DFT results

MACE-MPA-0 (machine-learned potential) predicts that C substituting for N in w-BN (P63mc) (under -0.75% of biaxial strain in the (0001) plane, 1 in 18) has a substitution energy of 3.1 eV.

PBEsol predicts that tantalum replacing titanium (TaTi) in TiZrBa2O6 (P4mm) (substituted fraction x = 1/4) has a substitution energy of 0.9 eV.

PBE predicts that carbon replacing nitrogen (CN) (site 2 of 3) in Sc4YN5 (R-3m) (substituted fraction x = 1/15) (remark: doubtful: it includes the strain energy of another functional's geometry) has a substitution energy of 3.9 eV.

PBE gives a (110)-oriented SnS2 surface (Pa-3) (film 6.8 angstroms in thickness) an ionization potential of 5.3 eV. In the lab, SnS2 (P-3m1) shows an ionisation energy of 6.44 eV (single crystal, 300 K, slight surface contamination, possible band bending, XPS).

PBE predicts that neutral antisite scandium on the indium sublattice (ScIn) in InScN2 (R-3m) (32-atom simulation cell) has a calculated widest gap near the Fermi level of 1.080 eV and a calculated gap between filled and empty levels of 1.080 eV.

r²SCAN+rVV10 gives indium replacing tungsten (InW) (next to 6 Se) in WSeTe (P-6m2) (substituted fraction x = 1/8) (remark: doubtful: it includes the strain energy of another functional's geometry) a substitution energy of 3.0 eV.

r2SCAN gives Ga substituting for Si in Ag2ZnSiO4 (Pc) (1 in 4) a lattice constant a of 5.428 Å, a lattice constant b of 5.528 Å, a lattice constant c of 8.746 Å, a mean distance from the doped site to its 4 nearest neighbours of 1.849 Å and a change in volume per atom of 0.827 %.

HSE06 predicts that the (001) surface plane of anhydrite (CaSO4) (Cmcm) (film 7.0 angstroms in thickness) has a calculated band gap of 7.1 eV.

SevenNet-l3i5 (machine-learned potential) predicts that TiZrSrBaO6 (F-43m) (remark: doubtful: the cell and its end members may not have kept one structure) has an energy of mixing from Ba2ZrTiO6 and Sr2ZrTiO6 in the Fm-3m structure of 4.201 meV/atom.

HSE06@PBE gives a neutral oxygen monovacancy (VO) (next to 4 Ca and 2 Cd) in CdCaO2 (P4/mmm) (32-atom simulation cell) a calculated widest gap near the Fermi level of 1.116 eV and a calculated gap between filled and empty levels of 1.116 eV. Experimentally, undoped Cd0.5Ca0.5O (alloy, Fm-3m) has an optical gap of 2.83 eV.

PBE gives silicon replacing boron (SiB) in a sheet of BP (substituted fraction x = 1/16) an electron affinity of 4.7 eV.

HSE06 gives B6AsP2Sb3 (P31m) (remark: doubtful: it includes the strain energy of another functional's geometry) an energy of mixing from B2PSb and B2AsSb in the P3m1 structure of -4.655 meV/atom.

r2SCAN gives neutral antisite silicon on the germanium sublattice (SiGe) (site 3 of 5) in SnSi4Ge5 (Cm) (30-atom supercell, elemental reference states) a formation energy of 0.0 eV.

vdW-DF-cx predicts that nitrogen replacing oxygen (NO) (site 3 of 3) in Ge3SiO8 (Cmmm) (substituted fraction x = 1/16) (remark: doubtful: it includes the strain energy of another functional's geometry) has a substitution energy of 3.8 eV.

PBEsol predicts that In2PAs (Pm) has a calculated gap between filled and empty levels of 0.000 eV.

r2SCAN predicts that a neutral gallium monovacancy (VGa) (site 4 of 5) in Al3Ga5As8 (P3m1) (48-atom simulation cell) has a mean outward shift of the defect site's first shell of neighbours of -0.174 Å and a largest shift of a host atom of 0.200 Å.